monoclinic CoVO(PO4) (C2/c) / r2SCAN / largest atom-resolved magnetic moment 2.56 Bohr magnetons / μ_0M 0.13 T / energy change from FM to the most stable non-FM ordering -28 meV per magnetic atom
Heusler Ru2MnGa (Fm-3m) / r2SCAN / largest atom-resolved magnetic moment 3.02 Bohr magnetons / μ_0M 0.00 T / magnitude of the spin polarization at the Fermi level 0.0 % / energy change from FM to the most stable non-FM ordering -47 meV per magnetic atom
tetragonal BaNd2FeO5 (I4/mcm) / r2SCAN+U (remark: 4f moments left out) / largest atom-resolved magnetic moment 3.22 Bohr magnetons / μ_0M 0.00 T / energy change from FM to the most stable non-FM ordering -9 meV per magnetic atom
monoclinic MnFe2V3O12 (Cc) / r2SCAN+U / largest atom-resolved magnetic moment 3.94 Bohr magnetons / μ_0M 0.00 T / energy change from FM to the most stable non-FM ordering -71.5 meV per magnetic atom
monoclinic MgNiMn3O8 (Cm) / PBE / largest atom-resolved magnetic moment 2.39 Bohr magnetons / μ_0M 0.61 T / energy change from FM to the most stable non-FM ordering -89 meV per magnetic atom
monoclinic AgAs2O6 (C2/m) / r2SCAN / largest atom-resolved magnetic moment 0.46 Bohr magnetons / μ_0M 0.00 T / energy change from FM to the most stable non-FM ordering -52 meV per magnetic atom
monoclinic K3FeO3 (C2/m) / PBE / largest atom-resolved magnetic moment 3.30 Bohr magnetons / μ_0M 0.00 T / energy change from FM to the most stable non-FM ordering -166 meV per magnetic atom
K2Ti3F11 (Amm2) / r2SCAN+U / largest atom-resolved magnetic moment 0.70 Bohr magnetons / μ_0M 0.00 T / energy change from FM to the most stable non-FM ordering -14.4 meV per magnetic atom
monoclinic MnFeO3 (C2) / PBE+U / largest atom-resolved magnetic moment 3.80 Bohr magnetons / μ_0M 0.00 T / energy change from FM to the most stable non-FM ordering -125 meV per magnetic atom
monoclinic Mn2O3 (P21/c) / r2SCAN+U+rVV10 / largest atom-resolved magnetic moment 3.18 Bohr magnetons / μ_0M 0.00 T / energy change from FM to the most stable non-FM ordering -59 meV per magnetic atom; vs lab value: Mn2O3 (Pbca): ordered moment = 4.2 μB (for Mn, 2 K, neutron powder diffraction)
tetragonal MnTi2O4 (I41/a) / r2SCAN+U+rVV10 (remark: the magnetic order is undecided) / largest atom-resolved magnetic moment 4.04 Bohr magnetons / μ_0M 0.43 T / energy change from FM to the most stable non-FM ordering -21 meV per magnetic atom
Heusler Fe2MnSi / r2SCAN / largest atom-resolved magnetic moment 2.76 Bohr magnetons / μ_0M 0.00 T / magnitude of the spin polarization at the Fermi level 0.0 % / energy change from FM to the most stable non-FM ordering -50 meV per magnetic atom; vs lab value: saturation moment per atom = 0.65 μB (magnetization)